- Y2TlP3 (P-6m2): RPBE computed band-gap energy 0.00 eV
- YTaO4 (P-4m2): GW (G0W0@PBE) computed band-gap energy 3.65 eV; vs lab value: YTaO4 (phase not stated): optical gap 5.1 eV (undoped, absorption and luminescence spectra)
- PbGe3S4 (Pm): optB88-vdW computed band-gap energy 1.09 eV
- La2LuAlO6 (C2/m), uniaxial strain ε = -3.6% along [010]: optB88-vdW computed band-gap energy 3.76 eV
- Ba2PbGeF12 (C2/m): PW91 computed band-gap energy 2.59 eV
- Li2SnN2 (P-3m1), sheared by +1.12% between the [0001] and [1-100] axes: PBE computed band-gap energy 2.09 eV
- Ge3Si3N8 (P-6), (0001) in-plane biaxial strain of +0.75%: HSE06@PBE computed band-gap energy 4.33 eV
- WSTe (P-3m1): optB88-vdW computed band-gap energy 0.28 eV
- alpha-Si3N4, (10-10) in-plane biaxial strain of +2.4%: LDA computed band-gap energy 4.50 eV; vs lab value: unstrained Si3N4 (P31c): optical gap 5.6 eV (powder, diffuse reflectance edge)
- In4ScAlAs5N (P3m1): r2SCAN (remark: doubtful: so small a gap may close between the k-points) computed band-gap energy 0.03 eV
- La2Se2HI (Pmm2), +2% biaxial strain in the (100) plane: GW (G0W0@PBE) computed band-gap energy 0.88 eV
- HfZrNbN3 (Imm2), (100) in-plane biaxial strain of +1.5%: MS2 computed band-gap energy 0.00 eV
- B2 RuAl (Pm-3m), -1.2% biaxial strain in the (001) plane: PBEsol computed band-gap energy 0.00 eV; vs lab value: unstrained RuAl (Pm-3m): band gap 0 eV (metallic, no gap)
- CrGaS2Cl2 (Pmm2), using the CrGaS2Br2 cell parameters: HSEsol computed band-gap energy 1.53 eV
- zinc-blende CdTe (F-43m): PBEsol+D3(BJ) computed band-gap energy 0.85 eV; vs lab value: band gap 1.5 eV (sphalerite, at Γ)
- Ag2CeAs2 (P-3m1), -1.5% biaxial (10-10) strain at constant perpendicular cell length: TASK computed band-gap energy 0.62 eV
- AuAlSSe (Pmm2): LDA computed band-gap energy 0.00 eV
- Mg2CdZnTe4 (Cm): r2SCANh computed band-gap energy 2.37 eV
- GeBi2S2Te2 (R3m), at 0.5 GPa: LDA computed band-gap energy 0.00 eV
- WMoGeSi3 (Cm): PBEsol computed band-gap energy 0.00 eV
- HfZrSi2Se8 (I-4m2): r2SCAN computed band-gap energy 1.07 eV
- 2H-CuGaO2: HSE06 computed band-gap energy 2.68 eV; vs lab value: CuGaO2 (Pna21): band gap 1.47 eV (powder, diffuse reflectance absorption edge)
- Sn15C (Amm2): PBE computed band-gap energy 0.00 eV
- Sc4GaN5 (R3m): SCAN computed band-gap energy 2.85 eV